1. SrGa2Si2O8 in P21/c: r2SCAN meta-GGA volume per atom 13.8 Å3/atom [observed: SrGa2Si2O8 (C2/c): volume = 13.97 Å³/atom (diffraction)]